1. HgCd2Se2S in Cmc21, (310) surface: r2SCAN+rVV10 surface energy 0.40 J/m²
2. Cu2Te3 in C2/m, no. 12: vdW-DF-cx density 7.51 g/cm³, energy above competing phases 31 meV/atom, states at Fermi level 0.42 per eV per atom
3. bismuth disulfide in C2/m, no. 12: rev-vdW-DF2 volume 24.0 Å³ per atom
4. MnIn3(001) in P42/mnm, no. 136: r²SCAN surface energy 0.73 J/m²
5. Zn2Mo3O8 in P63mc, no. 186: HSE06 Young's modulus in HSE06 205 GPa, shear modulus 78 GPa, bulk modulus 191 GPa, longitudinal sound speed 6.8 km/s
6. MnPt3Cu4 in Immm, no. 71, double counting: fixed, bands: pbesol, kelvin: 600: PBEsol+DMFT at 600 K with a fixed double counting, paramagnetic paramagnet's gap by DMFT 0.0 eV, paramagnet's largest lasting local moment along one axis by DMFT 3.92 μB, largest instantaneous local moment along one axis by DMFT 4.03 μB
7. BaAg2Al3 in P6/mmm, no. 191: r²SCAN net moment 0.00 μB per atom
8. Hg2CdS3 in Cmc21, no. 36: r2SCAN+rVV10 energy of formation -0.39 eV per atom
9. TaAu2 in P6/mmm, (30-31) surface: r²SCAN work function 4.75 eV
10. monoclinic barium bismuthate in C2/m, no. 12: HSE06 theoretical least direct gap 1.77 eV
11. ilmenite CdSnO3 in R-3, (0001) surface: r²SCAN surface energy 0.70 J/m²
12. Sc2Mn2Fe15 in R-3m, no. 166: r²SCAN energy of formation 0.03 eV per atom
13. BaPtH6 in R-3m, no. 166: r²SCAN shear modulus 21 GPa, Young's modulus 53 GPa
14. SbSe2 in C2/m, no. 12: HSE06 theoretical least direct gap 1.46 eV
15. stannite copper zinc silicon sulfide in I-42m, no. 121: r²SCAN net moment 0.00 μB per atom
16. Ti5GeSi2 in I4/mcm, no. 140: r2SCAN+DMFT at 600 K with a fixed double counting, paramagnetic paramagnet's gap by DMFT 0.0 eV, mass enhancement by DMFT 1.22, electronic heat capacity coefficient γ by DMFT, per formula unit 22.5 mJ/(mol K²), largest instantaneous local moment along one axis by DMFT 1.62 μB, paramagnet's largest lasting local moment along one axis by DMFT 0.20 μB
17. FePd5N in Cmmm, no. 65: r²SCAN largest atomic moment 2.99 μB, magnetisation 0.00 T, size of the spin polarisation at Fermi level 0.00 %, lead of parallel spins over the best other order -79.3 meV per magnetic atom
18. LuInO3 in P63cm, (10-10) surface: r²SCAN surface energy 1.24 J/m²
19. CuCdAlS3 in C2221, no. 20: r²SCAN shear modulus 27 GPa, Young's modulus 73.6 GPa
20. Na6Ag7 in R-3m, compare: mixture: LDA against the same mixture relaxed again energy in LDA above the mixture of its competing phases 9 meV per atom
21. InAsS3 in Cm: G0W0 with spin-orbit coupling theoretical band gap 1.56 eV
22. anti-K2NiF4-type Sr4P2O: diffusion Monte Carlo on cohesion (with LDA's fixed nodes) cohesive energy by diffusion Monte Carlo 4.03 eV per atom
23. Mo2Ni3Si Laves phase: r²SCAN density 9.11 g/cm³, energy above competing phases 7 meV/atom, cohesive energy 5.33 eV/atom, states at Fermi level 0.72 per eV per atom
24. bixbyite thulium oxide: r²SCAN bulk modulus 166 GPa [experimental value: bulk modulus 149 GPa (cubic C-type, powder, high-pressure XRD)]